Within PET-OMat-S (machine-learned potential), a 2D slab of VTaAs₂Br₂ (isotropic in-plane strain of +1%) is found to have an E(ε) − E(0) of 1.452 meV atom⁻¹ and an average in-plane stress σ2D (+ tensile, − compressive) of 0.692 N/m.
NbMoCr2Al2C2 [P3m1] was studied in AM05, where its DOS within ~0.2 eV of EF equals 0.592 states/eV per atom.
the lutetium aluminum niobium oxide Lu₄AlNbO₁₀ [Cc] (biaxially strained by -3.6% in the (100) plane) was studied in SevenNet-l3i5 (machine-learned potential), where its E(ε) − E(0) equals 9.458 meV atom⁻¹ and its mean biaxial stress (tension positive) equals -0.097 GPa.
GeSiO₄ [C2] (at 3 GPa) was studied in PBE, where its distance from silicon to the furthest atom in its first coordination sphere equals 1.641 Å and its volume change equals -10.27 %.
diamond cubic Si [Fd3̄m] was studied in GW (G₀W₀@PBE), where its calculated band gap Eg equals 1.2 eV. Experiment gives it a band gap of 1.12 eV (diamond cubic, 300 K, absorptance spectroscopy with Tauc analysis).
Within r2SCAN, SrTiO3 [Amm2] (+2% biaxial strain in the (010) plane) is found to have an E(ε) − E(0) of 10.15 meV atom⁻¹ and a mean biaxial stress (tension positive) of 6.777 GPa.
Within PBE+D3(BJ), the gallium aluminum selenide GaAlSe₃ [Cm] is found to have an electron effective mass of 0.17 mₑ.
Hf3ScTi4Si8 [Pm] was studied in r²SCAN+SOC (remark: doubtful: it includes the strain energy of another functional's geometry), where its formation enthalpy equals -0.8 eV atom⁻¹.
the beryllium zinc oxide BeZnO₂ [Pmn2₁] (biaxially strained by -1% in the (001) plane) was studied in HSE06@PBE, where its calculated band gap Eg equals 4.1 eV.
Within HSE06@PBE, SiO₂ [C2/c] (-1.5% [100] uniaxial strain) is found to have a calculated Eg (direct) of 7.668 eV. Experiment gives unstrained SiO2 (P42/mnm) an optical gap of 8.75 eV (single crystal, 290 K, optical absorption threshold).
A 2D slab of molybdenum sulfide MoS₂ was studied in PBE, where its IP equals 6.0 eV.
MgMn2SbBi [P3m1] was studied in LDA, where its density equals 7.988 g/cm^3, its average nearest-neighbor distance ⟨dNN⟩ equals 2.564 Å, its lattice constant a equals 3.522 Å, its cell length c equals 8.996 Å and its average distance from the Mg site to its 6 nearest neighbors equals 3.046 Å.
Within LDA, orthorhombic SiSe₂ (biaxially strained by +1% in the (100) plane) is found to have an electron effective mass of 0.55 mₑ.
RbAg₄In₆ intermetallic [P6̄m2] was studied in r2SCAN, where its formation enthalpy equals -0.1 eV atom⁻¹.
Within PET-OMAD-S (machine-learned potential), Ga₂Al₄NSb₅ [P3m1] is found to have a formation enthalpy of 0.0 eV atom⁻¹.
GeC₄Si₃ [P3m1] (at 20 GPa) was studied in HSE06@PBE, where its calculated Eg (direct) equals 3.702 eV.
CdI2-type TiBr₂ [P3̄m1] (using the TiTe₂ cell parameters) was studied in LDA, where its DOS within ~0.2 eV of EF equals 1.056 states/eV per atom and its average vF equals 2.466 10⁵ m/s.
the potassium scandium hafnium oxide KScHf₂O₆ [Amm2] (at 2.5 GPa) was studied in PBEsol (remark: doubtful), where its electron effective mass equals 2.17 mₑ.
Within SevenNet-0 (machine-learned potential), Al₈C₃Si₃ [C2/m] (remark: doubtful: it relaxed to a cell whose proportions differ from the given one's by over 8%) is found to have a modulus of rigidity (Hill average) of 31.80 GPa, a polycrystalline Young's modulus (Hill) of 84.61 GPa, a Voigt-Reuss-Hill Poisson ratio ν_VRH of 0.330, a speed of sound (longitudinal, polycrystalline) of 6.979 km/s, a shear sound speed (polycrystalline) of 3.513 km/s and a θD^el of 470.6 K.
the indium aluminum sulfide InAlS₃ [R3c] was studied in PBE, where its directional harmonic mean hole mass ⟨1/mh*⟩⁻¹ equals 0.686 mₑ.
InAl2PAs2 [I-4m2] (at 2 GPa) was studied in PBEsol (remark: doubtful), where its electron effective mass equals 0.33 mₑ.
rhombohedral KNbO₃ was studied in PET-MAD-S 1.6 (machine-learned potential) (remark: without LO-TO splitting), where its highest optical phonon frequency at Γ equals 568 cm^-1. Experiment gives it a highest zone-centre phonon of 600 cm⁻¹ (A1(TO) frequency).
Within MACE-MPA-0 (machine-learned potential), In₄PBi₃ [Amm2] (remark: without LO-TO splitting) is found to have a highest optical phonon frequency at Γ of 185 cm^-1.
Within PBE, the platinum carbide Pt₄C [Pm3̄m] is found to have a calculated band gap Eg of 0.0 eV.